First-principles data

Compound & Space group & Case & measured & Functional & Remark & Result \\
\hline
Ga$_2$AlSb$_3$ & P3m1 & (11$\bar{2}$0)-oriented surface, 6.6 Å film & - & DFT (PBE) & - & ionization potential (IP) 4.69 eV \\
AlSb & - & V$_{Al}^{0}$ defect, 32-atom cell, Al-rich & - & r2SCAN+D4 & doubtful: it includes the strain energy of another functional's geometry & ΔE$_f$ 3.15 eV \\
fcc Li & - & (110)-oriented surface, 10.7 Å film & - & DFT (PBEsol) & - & mean nearest-neighbour distance 3.027 Å; height difference between the highest and lowest nuclei in the film 9.166 Å; shortest interatomic distance d$_{min}$ 3.020 Å \\
ordered AlP$_{0.75}$As$_{0.25}$ & R3m & (11$\bar{2}$0)-oriented surface, 7.8 Å film & - & SevenNet-l3i5 (machine-learned potential) & - & surface energy σ 0.83 J/m2 \\
ordered Sc$_{0.75}$Al$_{0.25}$N & C2/m & V$_{Al}^{0}$ defect, 32-atom cell, from the pure elements & - & SevenNet-l3i5 (machine-learned potential) & - & ΔE$_f$ 5.99 eV \\
SrHBr & P4/nmm & S$_{Br}$ defect, 1 in 16 & - & r2SCAN meta-GGA & - & theoretical largest energy gap near the Fermi level 3.257 eV; theoretical highest occupied to lowest unoccupied eigenvalue gap 0.908 eV \\
Ti$_3$HfCN$_3$ & R3m & (11$\bar{2}$0)-oriented surface, 7.7 Å film & - & DFT (PBE) & - & mean nearest-neighbour distance 2.055 Å; height difference between the highest and lowest nuclei in the film 6.341 Å; shortest interatomic distance d$_{min}$ 1.977 Å \\
BiSb$_3$Se$_2$Te$_4$ & - & 2D sheet & - & DFT (PBE) & - & theoretical energy band gap 0.69 eV \\
HfC & P63mc & - & - & HSE06@PBE & - & theoretical largest energy gap near the Fermi level 1.522 eV; theoretical highest occupied to lowest unoccupied eigenvalue gap 1.522 eV \\
ordered Sb$_2$Se$_{1.5}$Te$_{1.5}$ & C2/m & - & - & r2SCAN+D3(BJ) & - & cell volume per atom 29.9 A^3/atom \\
ordered ZnSn$_{0.5}$Si$_{0.25}$Ge$_{0.25}$O$_3$ & R3 & - & - & DFT (PBE) & - & conduction-band effective mass 0.21 m₀ \\
ordered Mg$_{0.2}$Cd$_{0.2}$Zn$_{0.6}$Se & Imm2 & - & - & DFT (PBEsol) & - & cell volume per atom 24.2 A^3/atom \\
Zn$_2$SiO$_4$ & Pbam & (010)-oriented surface, 14.1 Å film & - & DFT (PBEsol) & - & ionization potential (IP) 5.68 eV \\
NiCu$_2$Al & F$\bar{4}$3m & (110)-oriented surface, 6.0 Å film & - & DFT (PBE) & - & vacuum work function 4.81 eV \\
ordered CoGe$_{0.5}$Si$_{0.5}$ & P2$_1$ & - & - & MACE-MPA-0 (machine-learned potential) & - & formation energy per atom -0.39 eV atom⁻¹ \\
CsPt$_2$Se$_3$ & R$\bar{3}$m & - & - & LAK & - & formation energy per atom -0.83 eV atom⁻¹ \\
chalcopyrite CuInSe2 & I-42d & Ga substituting for In, 1 in 8 & - & SevenNet-0 (machine-learned potential) & - & ΔE$_{sub}$ -0.10 eV \\
AlCu & R$\bar{3}$m & (11$\bar{2}$0)-oriented surface, 4.2 Å film & - & DFT (PBE) & - & mean nearest-neighbour distance 2.589 Å; height difference between the highest and lowest nuclei in the film 2.907 Å; shortest interatomic distance d$_{min}$ 2.555 Å \\
ordered WTaS$_{1.5}$Te$_{1.5}$Se & P3m1 & Bi$_{Ta}$ defect (6-fold site), 25% Bi & - & rVV10 & - & DOS near E$_F$ (about ±0.4 eV) 0.475 states/eV per atom \\
alpha-SnSe & - & 2D sheet, 2 layers & SnSe (orthorhombic (GeS-type, Pnma)): electron affinity = 4.03 eV ((100) face, photoemission plus optical absorption) & HSE06@PBE & doubtful: the step to a band edge, which was taken from another method's bands, may not hold here & EA 3.39 eV \\
ScRu & - & (110) film, about 9 Å thick & - & DFT (PBE) & - & DOS near E$_F$ (about ±0.2 eV) 0.932 states/eV per atom \\
YPtGa & P$\bar{6}$2m & - & - & r2SCAN meta-GGA & - & formation energy per atom -1.19 eV atom⁻¹ \\
SrLaBi & I4/mmm & (100)-oriented surface, 7.3 Å film & - & DFT (PBE) & - & DOS near E$_F$ (about ±0.2 eV) 1.171 states/eV per atom \\
SnSi2Ge3 & P3m1 & (11-20) surface, 8.2 Å film, hydrogen-capped & - & DFT (PBEsol) & - & EA 3.18 eV \\